First-principles data

crystal & space group & case & theory & remark & result & experiment \\
\hline
disilicon dinitride oxide & - & (110) slab, about 9 Å thick & PBEsol & - & calculated bandgap energy 3.62 eV & - \\
GaInN2 & C2/m, No. 12 & - & PBE & - & bulk modulus B 177 GPa & - \\
potassium aluminum molybdate & P-3m1, No. 164 & (10-10) face, 4.9 Å film & PBEsol & - & conduction band minimum below the vacuum level 5.85 eV & - \\
LiNa2Te3 & Cmcm, No. 63 & (100) face, 7.0 Å film & PBE & - & density of states N(E) averaged over approximately EF ± 0.2 eV 0.316 states/eV per atom & - \\
Lu2SO2 & Ima2, No. 46 & - & PBEsol & - & directional harmonic mean hole mass ⟨1/mh*⟩⁻¹ 1.771 m_e; G_Hill 55.06 GPa; Young's modulus E in the Hill approximation 144.0 GPa; maximum phonon frequency at Γ (simulation cell) 556.8 1/cm; Poisson's ratio (Voigt–Reuss–Hill average) 0.308; longitudinal wave velocity of the polycrystalline aggregate 4.809 km s⁻¹ & - \\
Sb8TeS11 & - & 2D sheet & PET-MAD-S 1.6 (machine-learned potential) & - & formation energy per atom -0.24 eV/atom & - \\
β-PbO & Pbcm & - & HSE03 & - & calculated min. direct gap 3.053 eV & PbO (P4/nmm): smallest direct gap = 2.84 eV (300 K, optical absorption) \\
InBi & P4/nmm & (100) surface, 12.2 Å film & WC & - & work function φ 4.09 eV & - \\
Ga3AsSb2 & I-4m2, No. 119 & (100) face, 4.2 Å film & HSE06 & - & conduction band minimum below the vacuum level 3.75 eV & - \\
ceria (CeO2) & Fm-3m & La substituting for Ce, 25% La & HSE06 & - & calculated width of the largest electronic gap close to EF 3.087 eV; calculated HOMO-LUMO gap 0.000 eV & undoped CeO2 (fluorite, Fm-3m): band gap = 3.23 eV (diffuse reflectance) \\
zinc-blende CdSe & F-43m & (110) surface, 8.8 Å film & MS2 & - & calculated min. direct gap 1.659 eV & bulk CdSe (zinc blende, F-43m): band gap = 1.71 eV \\
Ga2Al3P2As3 & Cm & - & LDA & - & formation energy per atom -0.47 eV/atom & - \\
BiSbSe3 & R3m, No. 160 & - & MACE-MPA-0+D3(BJ) (machine-learned potential) & - & G_Hill 16.29 GPa; Young's modulus E in the Hill approximation 42.43 GPa; second-order elastic constant C11 70.58 GPa; second-order elastic constant C12 27.46 GPa; second-order elastic constant C13 25.47 GPa; second-order elastic constant C33 39.03 GPa & - \\
Sn3TiO8 & C222, No. 21 & neutral V_O (site 2 of 3), 36-atom cell & PBE & - & mean outward displacement of first-shell atoms from the defect site -0.144 Å; greatest distance moved by any host atom 0.815 Å & - \\
MgCdZn2O4 & P3m1 & neutral Zn vacancy (site 1 of 2), 32-atom cell, from the pure elements & PBEsol & - & energy of formation 5.62 eV & - \\
Hf2Au & I4/mmm & under -0.75% of biaxial strain in the (001) plane & PBEsol & - & a 3.185 Å; lattice parameter c 11.67 Å & unstrained Hf2Au (C11b, I4/mmm): a = 3.231, c = 11.606 Å \\
magnesium niobate & P-42_1m, No. 113 & (100) face, 9.5 Å film & HSE06@PBE & - & ionization potential (IP) 8.94 eV & - \\
Pd3P & Pnma & - & r2SCAN & - & density of states N(E) averaged over approximately EF ± 0.4 eV 0.355 states/eV per atom & - \\
MoSiC2 & P-4m2, No. 115 & - & PBE & - & cell volume per atom 11.9 Å3/atom & - \\
copper indium oxide & P3m1, No. 156 & (11-20) face, 3.4 Å film & r2SCAN+SOC & doubtful: it includes the strain energy of another functional's geometry & surface energy γ 0.61 J/m² & - \\
Sn2Hf2Se7S & Cm, No. 8 & - & r2SCAN+D3(BJ)-ATM & doubtful: it includes the strain energy of another functional's geometry & mixing energy relative to HfSnS4 and HfSnSe4 in the P3m1 structure -8.403 meV per atom & - \\
CrWSi4 & C2/m, No. 12 & (110) face, 11.6 Å film & PBEsol & doubtful & surface energy γ 2.47 J/m² & - \\
AlGaInP3 & P3m1, No. 156 & - & PBE & without LO-TO splitting & ω_max(Γ) 425 1/cm & - \\
tetragonal WSi2 & I4/mmm & (001) surface, 11.7 Å film & rev-vdW-DF2 & - & density of states N(E) averaged over approximately EF ± 0.2 eV 0.496 states/eV per atom & - \\
LuNi2B2C & I4/mmm & (100) surface, 6.9 Å film & PBEsol & - & density of states N(E) averaged over approximately EF ± 0.2 eV 0.506 states/eV per atom & - \\
Sn2S3Se & P3m1, No. 156 & - & r2SCAN & - & calculated width of the largest electronic gap close to EF 1.024 eV; calculated HOMO-LUMO gap 1.024 eV & - \\
Al2Ru & P4/mmm, No. 123 & neutral Ru_i, 24-atom cell, Ru-rich & SevenNet-0 (machine-learned potential) & - & energy of formation -0.70 eV & - \\
Ti4H5 & P-42m, No. 111 & - & PBE & - & density of states N(E) averaged over approximately EF ± 0.4 eV 0.552 states/eV per atom & - \\
Ti3ZrO8 & Cmmm, No. 65 & neutral Zr_Ti (site 2 of 2), 24-atom cell, from the pure elements & PBE+D2 & doubtful: it includes the strain energy of another functional's geometry & energy of formation -0.64 eV & - \\
PtCsRbI6 & F-43m, No. 216 & Ca_Rb, 1 in 4 & PBEsol & doubtful & energy of substitution -0.84 eV & - \\
Zn2SrAsSb & P3m1, No. 156 & - & PBEsol & - & a 4.335 Å; lattice parameter c 7.418 Å; density 5.708 g/cm^3; average nearest-neighbour interatomic distance 2.706 Å; minimum interatomic distance 2.584 Å & - \\
Al6NiCo2Ru3 & P-3m1, No. 164 & - & PBEsol & - & a 4.113 Å; lattice parameter c 10.07 Å; density 7.219 g/cm^3; average nearest-neighbour interatomic distance 2.495 Å; minimum interatomic distance 2.476 Å & - \\